First-principles data

Within HSEsol, Cu2ZnTiS4 [P-42m] is found to have a cell volume per atom of 18.6 Å³/atom.

Within HSEsol, c-BN is found to have an E_f of -1.42 eV atom⁻¹. As measured, it has a formation enthalpy of -266.9 kJ/mol, or -1.383 eV/atom (powder, 298.15 K, fluorine bomb calorimetry).

Within r2SCAN+rVV10, Mn2ZnAl6Sb6Te3 [R3] is found to have a shear modulus μ of 25 GPa and a Young's modulus E of 65 GPa.

Within LDA, a Mo3C2(131) slab [C2/m] is found to have an E_surf of 2.13 J/m2.

Within G0W0 with spin-orbit coupling, Ge2N2Te [Cmc21] is found to have a computed band-gap energy of 1.78 eV.

Within r²SCAN, Ca2Sc2N3 [R-3m] is found to have a shear modulus μ of 31 GPa and a Young's modulus E of 82 GPa.

Sr2RuH6 [Fm-3m] was studied in r2SCAN+rVV10, where its cell volume per atom equals 12.0 Å³/atom. In the lab, Sr2RuH6 (Fm-3m) shows a volume of 12.19 Å³/atom (diffraction).

Within HSE, BeSiO3 [Ibam] is found to have a cell volume per atom of 10.6 Å³/atom.

Within Boltzmann equation in PET-MAD, on a structure that the potential relaxed and DFT didn't, HgZn2PdO4 [P2/m] (temperature: 300) is found to have a Tr(κL)/3 at 300 K (BTE, ML interatomic potential) of 14.92 W/(m·K), a lattice thermal conductivity along the most conductive direction at 300 K from the Boltzmann transport equation with a machine-learned potential of 23.77 W/(m·K), a lowest directional lattice thermal conductivity at 300 K from the Boltzmann transport equation with a machine-learning interatomic potential of 8.34 W/(m·K), a ratio of maximum to minimum directional lattice thermal conductivity at 300 K from the Boltzmann transport equation with a machine learning interatomic potential of 2.85, an average isotopically pure lattice thermal conductivity at 300 K (BTE, machine-learning potential) of 15.48 W/(m·K) and a mean ratio of phonon linewidth to phonon frequency at 300 K from the Boltzmann equation with MLIP force constants of 1.03 %.

HfNbBi2 [Amm2] was studied in phonons alone in r2SCAN, at 300 K, where its electronic mean free path ℓ at T = 300 K calculated with r²SCAN equals 4.8 nm.

Ga2GeS [I-42d] was studied in HSE, where its cell volume per atom equals 22.3 Å³/atom.

ZnGa2SiN4 [I-42m] (temperature: 300, grain: 20) was studied in r²SCAN, where its highest principal lattice thermal conductivity (LTC) at 300 K from an r2SCAN phonon BTE calculation equals 74.20 W/(m·K), its direction-averaged phonon thermal conductivity of the isotopically pure crystal at 300 K from the Boltzmann transport equation with r2SCAN equals 80.01 W/(m·K), its τ_4ph⁻¹/τ_tot⁻¹ for heat-carrying modes (r2SCAN-BTE, T = 300 K) equals 3.1 %, its phonon mean free path at 50% cumulative lattice thermal conductivity at 300 K (BTE, r2SCAN) equals 405.0 nm, its lattice thermal conductivity along the a axis at 300 K from the Boltzmann transport equation with r2SCAN equals 74.20 W/(m·K) and its lattice thermal conductivity along the b axis at 300 K (BTE, r2SCAN) equals 74.20 W/(m·K).